SrSn₃O₄ in No. 8 by LDA → calculated smallest direct gap 0.905 eV
corundum-type gallium oxide, ε_biax = +2.4% in the (0001) plane, all other strains zero by HSE06@PBE → calculated smallest direct gap 4.004 eV [expt.: unstrained Ga2O3 (α (corundum), R-3c): smallest direct gap = 5.3 eV]
InGaAlSb3 in Cm, started as Cm (form 2) by HSE06@PBE → calculated smallest direct gap 0.942 eV
α-Bi₂SeO₅ by r²SCAN+D4 → calculated smallest direct gap 3.295 eV
Ge₂SiN₄ in No. 9 by PBE → calculated smallest direct gap 2.350 eV
TlInS2-II in R-3m, +2.25% shear strain between [0001] and [11-20] by r²SCAN → calculated smallest direct gap 1.576 eV [expt.: unstrained TlInS2 (monoclinic layered, C2/c): smallest direct gap = 2.28 eV (300 K, optical measurements)]
Ge₃Si₃N₈ in No. 146 by LDA → calculated smallest direct gap 3.231 eV
wurtzite zinc sulfide, (0001) biaxial strain, ε = +2% by HSE06@PBE → calculated smallest direct gap 3.061 eV [expt.: unstrained ZnS (2H, P63mc): band gap = 3.91 eV (2 K, gap at Gamma)]
wurtzite silicon carbide by GW (G0W0 from PBEsol) → calculated smallest direct gap 4.987 eV [expt.: SiC (cubic, F-43m): smallest direct gap = 6.0 eV (300 K)]
hexagonal tungsten disilicide in No. 180, (0001) biaxial strain, ε = -3.6% by HSE06 → calculated smallest direct gap 1.156 eV
W₂S₃Se in No. 8, (100) biaxial strain, ε = +1% by PBE0 → calculated smallest direct gap 2.772 eV
B2NP in P-6m2 by LDA → calculated smallest direct gap 0.498 eV
Ag₃IBr₂ in No. 164 by PBE → calculated smallest direct gap 0.790 eV
BaPbHf₂O₆ in No. 38 by HSE06 → calculated smallest direct gap 5.164 eV
TiSnSi₂O₈ in No. 5 by PBE0 (remark: doubtful: the cells may differ in a second way, such as a distortion that only some of them made, so their differences needn't come from the stated change) → calculated smallest direct gap 6.226 eV
PbSiCl6 in C2 by HSE06@PBE → calculated smallest direct gap 4.766 eV